Calculated properties

compound	symmetry	method	elastic stiffness c33 [GPa]	elastic stiffness c44 [GPa]	elastic stiffness c66 [GPa]	measured
hexagonal La2O3	-	B3LYP	137	56.3	41.8	-
Re2C	P63/mmc	vdW-DF3-opt2	960	259	254	-
Cr	Im-3m	DFT (LDA)	571	105	105	C44 100 GPa (bcc, single crystal, 300 K, adiabatic)
EuB6	Pm-3m	RPBE	416	61.6	61.6	C44 60 GPa (single crystal, 200 K, ultrasonic)
B32 LiIn	-	DFT-PBEsol	43.1	32.1	32.1	C44 26.66 GPa (single crystal, 293 K, ultrasonic)
α-Mg3Bi2	P-3m1	HSE06+D3	88.1	20.5	18.4	-
NdB6	Pm-3m	vdW-DF3-opt2	473	67.8	67.8	C44 59 GPa (single crystal, 200 K, ultrasonic)
CsCl-type TmCd	-	BLYP	70.4	35.7	35.7	-
jadarite (NaLiHSiB3O8)	-	vdW-DF2	130	32.2	29.2	-
c-BN	-	SCAN	830	470	470	C44 480 GPa (cubic)
D88 Ti5Si3	-	vdW-DF3-opt2	275	93.6	85.5	C33 268 GPa (hexagonal Ti5Si3, 298 K), C44 93 GPa (hexagonal Ti5Si3, 298 K), C66 89.3 GPa (single crystal, rectangular parallelepiped resonance)
rutile ZnF2	P42/mnm	DFT (LDA)	223	37.6	92.0	C33 192.2 GPa, C44 39.5 GPa, C66 80.7 GPa
BaB6	Pm-3m	optB88-vdW	385	108	108	-
ZrSi2	Cmcm	RPBE	266	100	103	-
scheelite-type BaWO4	I41/a	DFT-PBEsol	83.3	27.0	35.7	-
delta′-LiAl3	-	BLYP	112	25.7	25.7	-